{"formula": "Ca₃Cr₂Si₄O₁₄", "sg": "C2/c", "xc": "r2SCAN", "magnetic moment [μB per atom]": 0.00}
{"formula": "Mg₃TcN₄", "sg": "P2/c", "xc": "r2SCAN", "magnetic moment [μB per atom]": 0.12}
{"formula": "GdSF", "sg": "P4/nmm", "xc": "r2SCAN", "magnetic moment [μB per atom]": 0.00}
{"formula": "smirnite (Bi₂O₂(TeO₃))", "xc": "r2SCAN+D4", "magnetic moment [μB per atom]": 0.00}
{"formula": "Ce₆ScO₁₂", "sg": "R3̄", "xc": "r2SCAN", "remark": "the magnetic order is undecided", "magnetic moment [μB per atom]": 0.16}
{"formula": "La₂(CN₂)NCl", "sg": "Cmmm", "xc": "r2SCAN+rVV10", "magnetic moment [μB per atom]": 0.00}
{"formula": "Ca₂MgPd₂", "sg": "Immm", "xc": "r2SCAN", "magnetic moment [μB per atom]": 0.00}
{"formula": "Cu₂HgSnSe₂S₂", "sg": "C2", "xc": "optB86b-vdW", "magnetic moment [μB per atom]": 0.00}
{"formula": "PbPd₂O₄", "sg": "I4₁/a", "xc": "r2SCAN", "magnetic moment [μB per atom]": 0.00}
{"formula": "Co₂HfGa", "sg": "Fm3̄m", "xc": "r2SCAN", "magnetic moment [μB per atom]": 0.00, "expt.": "saturation moment per atom = 0.15 μB"}
{"formula": "Ni₆Sn₂Sb", "sg": "I4mm", "xc": "r2SCAN+rVV10", "magnetic moment [μB per atom]": 0.00}
{"formula": "NdB", "sg": "Cmcm", "xc": "rev-vdW-DF2", "remark": "4f moments left out", "magnetic moment [μB per atom]": 0.00}